First-principles data

Calculations on urea (CH4N2O) in P-421m with r²SCAN+rVV10 yield a calculated band gap of 5.53 eV. Experiment gives it an optical gap of 6.18 eV (optical data).
Calculations on BAl5N5Sb in P3m1, trigonal with mBEEF (remark: doubtful: it includes the strain energy of another functional's geometry) yield a formation energy of -1.03 eV/atom.
Calculations on TiSn3S4Te4 in C2, monoclinic (ε_biax = +1.5% in the (100) plane) with r²SCAN yield a lattice constant a of 12.82 Å, a lattice constant b of 7.917 Å, a lattice constant c of 7.839 Å, a density of 5.088 g/cm³, a mean distance to the nearest neighbour of 2.635 Å and a shortest distance from S to its first shell of neighbours of 2.417 Å.
With PET-OMat-S (machine-learned potential), we obtain for Ti6PdIn in Pm-3, cubic (1.5 GPa) a volume of 16.9 Å³/atom.
Calculations on Sr2TaNO3 in Immm (at 2 GPa) with r²SCAN yield a volume of 14.6 Å³/atom.
Calculations on HfTiTe4 in C2/m with rVV10 yield a calculated band gap of 0.00 eV.
With r²SCAN, we obtain for Al5PtNi2 in I4/mmm, tetragonal a lattice constant a of 3.842 Å, a lattice constant c of 14.37 Å, a density of 7.006 g/cm³ and a mean distance to the nearest neighbour of 2.508 Å.
Calculations on V3Si5C8 in P3m1 with PET-OMat-S (machine-learned potential) (remark: without LO-TO splitting) yield a highest zone-center phonon frequency of 821 cm-1.